We ran DFT-PBEsol on monoclinic Li<sub>2</sub>HgSnSeTe<sub>3</sub> (#8) and found that its bulk modulus is 29 GPa. We ran DFT (LDA) on hexagonal CsScTe<sub>2</sub> (#194) and found that its bulk modulus is 36 GPa. When orthorhombic Sr<sub>2</sub>IrPtC<sub>2</sub> (#47) is calculated with DFT-HSE06, the calculated band-gap energy is 0.00 eV. When tetragonal YCoIrGe<sub>2</sub> (#119) is calculated with DFT (LDA) (remark: doubtful: it includes the strain energy of another functional's geometry), the formation enthalpy is -0.74 eV atom⁻¹. We ran MS-PBEl on rhombohedral AlB (#160) and found that its calculated band-gap energy is 0.00 eV. When trigonal Mg<sub>3</sub>Mn<sub>2</sub>HgS<sub>6</sub> (#156) is calculated with DFT-r2SCAN (remark: not the ground state; without LO-TO splitting), the maximum zone-center phonon frequency (no LO-TO splitting) is 398 cm⁻¹. When YSH (P63/mmc) is calculated with DFT-r2SCAN, the crystal density is 4.451 g cm⁻³, the avg. NN distance r<sub>NN</sub> is 2.400 angstrom, the unit cell dimension a is 3.761 angstrom, the unit-cell parameter c is 7.429 angstrom and the ⟨d⟩ from the S site to its 12 NNs is 2.857 angstrom. When 1T-PdSe<sub>2</sub> (#164) (-1% uniaxial strain along [0001]) is calculated with DFT-PBEsol, the density of states within about 0.2 eV of the Fermi energy is 0.415 states/eV per atom, the Fermi velocity averaged over the Fermi surface is 5.833 10⁵ m/s, the energy relative to the unstrained structure is 0.392 meV/atom and the σ<sub>uniaxial</sub> (tensile > 0) is -0.628 GPa. We ran DFT-r2SCAN on cubic LaZnCu<sub>4</sub> (#216) and found that its formation enthalpy is -0.15 eV atom⁻¹. We ran DFT-r2SCAN on orthorhombic Ti<sub>2</sub>N<sub>2</sub>O (#69) and found that its static dielectric constant ε<sub>0</sub> is 29.0. When CrB-type YGe (#63) (-1.2% uniaxial strain along [100]) is calculated with optB88-vdW (remark: without LO-TO splitting), the maximum zone-center phonon frequency (no LO-TO splitting) is 201 cm⁻¹. In the lab, unstrained AlSb (F-43m) shows a volume of 28.86 Å³/atom (diffraction). We ran DFT-HSE06 on zinc-blende AlSb (-2.4% biaxial strain in the (001) plane) and found that its V/N is 28.6 Å³ per atom. When rhombohedral Ga<sub>4</sub>BP<sub>4</sub>Sb (#160) is calculated with OFR2, the V/N is 19.9 Å³ per atom. When InGaAl3P5 (Imm2) (+1% biaxial strain in the (001) plane) is calculated with r2SCAN+D3(BJ)-ATM, the static dielectric constant ε<sub>0</sub> is 10.5. When monoclinic HfSn<sub>2</sub>Se<sub>5</sub>Te (#8) is calculated with DFT (LDA), the density of states within about 0.2 eV of the Fermi energy is 0.252 states/eV per atom. We ran PET-MAD-S 1.6 (machine-learned potential) on tetragonal FrSr2F5 (I4/mmm, #139) and found that its softest optical mode frequency at q = 0 (negative if unstable) is -39.70 cm⁻¹. We ran HISS on hexagonal CoCu<sub>2</sub> (#189) and found that its net magnetic moment μ is 0.67 μB per atom. When wurtzite CdSe (P63mc) (-0.75% uniaxial strain along [11-20]) is calculated with PET-MAD-S 1.6 (machine-learned potential), the energy relative to the unstrained structure is 0.263 meV/atom and the σ<sub>uniaxial</sub> (tensile > 0) is -0.368 GPa. We ran DFT-PBEsol on trigonal Hg<sub>2</sub>Mg<sub>4</sub>SeTe<sub>5</sub> (#156) and found that its softest optical mode frequency at q = 0 (negative if unstable) is 15.22 cm⁻¹. We ran rev-vdW-DF2 on In2Al2PAs3 (P-4m2) (+2% biaxial strain in the (110) plane, other dimensions held) and found that its calculated band-gap energy is 0.33 eV. When Ge3S5Te (P31m) is calculated with DFT-HSE06, the calculated lowest direct bandgap is 1.165 eV. We ran MS1 on tetragonal CaTi<sub>2</sub>Au<sub>3</sub> (#123) and found that its net magnetic moment μ is 0.33 μB per atom. We ran HISS+SOC on cubic Ba<sub>2</sub>P (#225) (remark: without LO-TO splitting) and found that its maximum zone-center phonon frequency (no LO-TO splitting) is 189 cm⁻¹. We ran PET-OMat-S (machine-learned potential) on rhombohedral YFeB<sub>2</sub>O<sub>6</sub> (#148) (remark: not the ground state) and found that its softest optical mode frequency at q = 0 (negative if unstable) is 135.3 cm⁻¹.